First-principles data

AlB2-type manganese diboride was studied in r²SCAN, where its cell volume per atom equals 7.9 Å³/atom. Measurements on it find a volume of 7.92 Å³/atom (diffraction).
NaBrF₂ (space group P6₃/mmc) was studied in DFT-LDA, where its mh* (harmonic average over directions) equals 1.087 mₑ.
ZnMg₂BeSeTe₃ (space group Amm2) was studied in GGA-PBEsol, where its transverse acoustic velocity vT in polycrystalline form equals 2.051 km s⁻¹ and its θD from elastic constants equals 227.3 K.
AlGd₃C (space group Pm-3m) (-3.6% biaxial (001) strain at constant perpendicular cell length) was studied in PBEsol+U, where its DOS within ~0.2 eV of EF equals 0.563 states/eV per atom, its DOS spin polarization near EF equals -17.20 %, its maximum site-projected spin moment equals 6.918 Bohr magnetons, its ΔE vs. the undeformed cell equals 40.76 meV atom⁻¹ and its mean in-plane stress σ∥ (positive = tensile) equals -8.167 GPa.
Within HSE, Ag₄Sc₃Y (space group P4/mmm) (remark: doubtful: it includes the strain energy of another functional's geometry) is found to have a ΔHf of -0.29 eV/atom.
Within HSE, Pb₂RbCsF₆ (space group Pm) (remark: doubtful) is found to have a CBM effective mass of 0.99 mₑ.
Al₆PdCuSr₂ (space group Amm2) was studied in r²SCAN, where its ΔHf equals -0.44 eV/atom.
NbMg₄PN₆ (space group Cm) was studied in PET-OMAD-S (machine-learned potential), where its cell volume per atom equals 12.1 Å³/atom.
Within HSE, AlAg₂LiF₆ (space group Fm-3m) is found to have a ΔHf of -2.58 eV/atom.
MoNb₃CN₂ (space group Immm) was studied in optB86b-vdW, where its DOS within ~0.2 eV of EF equals 0.403 states/eV per atom.
Within DFT-LDA, GaTi₄SiN₂ (space group P-6m2) is found to have a DOS within ~0.2 eV of EF of 0.483 states/eV per atom.
Within r²SCAN, Cd₅S₃Te₂ (space group I-4m2) is found to have a CBM effective mass of 0.11 mₑ.
CsInTe2 (space group C2) was studied in DFT-LDA, where its mh* (harmonic average over directions) equals 0.387 mₑ.
MgSr₃O₄ (space group Cmmm) was studied in r²SCAN, where its cell volume per atom equals 15.3 Å³/atom.
Mn2CdZnO4 (space group I-42m) was studied in HSE (remark: not the ground state), where its maximum site-projected spin moment equals 4.282 Bohr magnetons.
Rb2SeCl4I2 (space group I4/mmm) was studied in GGA-PBEsol, where its average ε∞ equals 5.149 and its static refractive index n(0) averaged over directions equals 2.269.
Within GGA-PBEsol, VHfSi₂O₇ (space group C2) is found to have a ΔHf of -2.78 eV/atom.
Within r2SCAN+D3(BJ), K2HgTe2 (space group I4/mmm) is found to have an onset energy of strong light absorption (abs. coeff. 10/μm) of 3.094 eV, a reflectance R at λ = 589 nm of 16.63 %, a RI at 589 nm of 2.377, an optical constant k at λ = 589 nm of 0.026, a RI at 193 nm of 1.841 and an optical constant k at λ = 193 nm of 1.509.
AlIrTa (space group I4mm) was studied in PET-OMat-S (machine-learned potential) (remark: without LO-TO splitting), where its highest Γ-point phonon frequency equals 342 cm^-1.
Within BEEF-vdW, Zr₂SSeTe₂ (space group Pm) is found to have a ΔHf of -1.18 eV/atom.
Within GGA-PBEsol, Zn₂Au₈ScHf (space group P-1) (pressure: 4.5 GPa) is found to have a DOS within ~0.4 eV of EF of 0.328 states/eV per atom.
Co₄AgNb (space group F-43m) was studied in r²SCAN (remark: doubtful; without LO-TO splitting), where its highest Γ-point phonon frequency equals 352 cm^-1.
silicon disulfide (space group Fdd2) was studied in DFT-LDA (remark: doubtful: it includes the strain energy of another functional's geometry), where its ΔHf equals -0.72 eV/atom. In experiments on SiS2 (Ibam), the formation enthalpy is -250 kJ/mol (298 K, thermochemical tables).
Fe₂SrC₂ (space group I4/mmm) was studied in MACE-MPA-0 (machine-learned potential), where its ΔHf equals -0.13 eV/atom.